Ta3Mo2C5 in Immm by PW91 => mean density of states in a window of roughly ±0.4 eV centred on EF 0.460 states/eV per atom
Cd4S2TeSe in Pm by DFT-PBE (remark: doubtful: the gap is so narrow that the bands may be inverted) => CBM effective mass 0.07 m_e
Pb4HfZrTi2O12 in I4mm by DFT (r2SCAN) => reciprocal of the direction-averaged inverse hole effective mass 0.552 m_e, highest zone-center phonon frequency of the computed cell 833.6 cm⁻¹, energy of mixing ΔE_mix (reference states: Pb2ZrTiO6 and Pb2HfTiO6, both in space group P4mm) 0.190 meV atom⁻¹
BaTiS3 in Pm, neutral Ti interstitial, 30-atom cell by DFT-PBE => maximum change in position of a host atom 0.971 Å
rhombohedral ZrTiN2 in R-3m, rhombohedral, oxygen-for-nitrogen substitution (ON) (next to 3 Ti and 3 Zr), 1 of 16 replaced by DFT (r2SCAN) => substitution energy -1.62 eV
fcc nickel by DFT-PBE => mean density of states in a window of roughly ±0.4 eV centred on EF 1.496 states/eV per atom, spin polarization P close to the Fermi level -65.77 %, largest single-site spin moment (m_max) 0.648 Bohr magnetons; vs experimental value: ordered moment = 0.6 μB (for Ni, reduced to saturation at 0 K)
orthorhombic vanadium dioxide in Pnma, orthorhombic, (010) slab, slab thickness = 3.8 Å by DFT-PBEsol => γ_surf 0.36 J m⁻²
B2 NiAl in Pm-3m by PET-OMat-S (machine-learned potential) => formation energy per atom -0.66 eV per atom; vs experimental value: formation enthalpy = -118.4 kJ/mol (cubic, 298 K)
trigonal Li3Cl2Br in P3m1, trigonal, tellurium-for-bromine substitution (TeBr) (site 2 of 2), 1 of 8 replaced by DFT (r2SCAN) => net μ_spin per cell 1 Bohr magnetons, largest single-site spin moment (m_max) 0.356 Bohr magnetons
tetragonal WMo4 in I4/m, tetragonal, (110) slab, slab thickness = 14.8 Å by DFT (LDA) => mean density of states in a window of roughly ±0.2 eV centred on EF 0.752 states/eV per atom
cadmoselite (cadmium selenide) by HSEsol => computed smallest direct gap 1.604 eV; vs experimental value: band gap = 1.7 eV (hexagonal)
rhombohedral In3Al2P5 in R3m, rhombohedral, (11-20) slab, slab thickness = 6.1 Å by DFT-PBE (remark: doubtful: it includes the strain energy of another functional's geometry) => γ_surf 0.71 J m⁻²
SnGeO4 in P2/c by MACE-MPA-0 (machine-learned potential) => formation energy per atom -1.77 eV per atom
orthorhombic TiGeO4 in Cmmm, orthorhombic, (100) slab, slab thickness = 12.8 Å by rigid-ion Morse (force field) => γ_surf 1.84 J m⁻²
monoclinic RuIr5 in C2/m, monoclinic by DFT (LDA) => a 4.652 Å, unit-cell parameter b 8.062 Å, length of lattice vector c 4.651 Å, density 21.45 g/cm^3, mean NN distance 2.675 Å, lattice parameter β (conventional cell) 109.5 degrees
hexagonal titanium aluminide in P-6m2, hexagonal, (11-20) slab, slab thickness = 5.8 Å by DFT-PBE => mean NN distance 2.710 Å, film thickness (nucleus to nucleus) 4.186 Å, shortest interatomic distance d_min 2.674 Å
orthorhombic NbWMoSi6 in Fmm2, orthorhombic by DFT-PBEsol => mean density of states in a window of roughly ±0.2 eV centred on EF 0.284 states/eV per atom
orthorhombic TiNiSi2 in Pmn21, orthorhombic, (100) slab, slab thickness = 5.7 Å by r²SCAN+rVV10 => vacuum work function 4.54 eV
cesium hexabromoplatinate, film, in (110) orientation,, thickness ≈ 8 Å, F substituted for the outermost Br by r²SCAN+rVV10 => computed smallest direct gap 1.940 eV
monoclinic Sn4S7Se in Cm, monoclinic, nanosheet, 1-layer slab by PBE+D3 => reciprocal of the direction-averaged inverse hole effective mass 0.444 m_e
rock-salt indium phosphide in Fm-3m, cubic, neutral indium vacancy (VIn), supercell of 32 atoms by vdW-DF => mean density of states in a window of roughly ±0.4 eV centred on EF 0.545 states/eV per atom
monoclinic Ga5AlAsSb5 in Cm, monoclinic by PET-OMat-S (machine-learned potential) => bulk modulus B 46 GPa
hexagonal-diamond Ge in P63/mmc, (10-11) surface, 10.9 Å film, hydrogen-capped by DFT-PBE => CBM depth below vacuum 3.80 eV
orthorhombic TaMoS4 in Pmmn, orthorhombic, nanosheet, 1-layer slab by PET-OMat-S (machine-learned potential) (remark: doubtful: it includes the strain energy of another functional's geometry) => formation energy per atom -0.97 eV per atom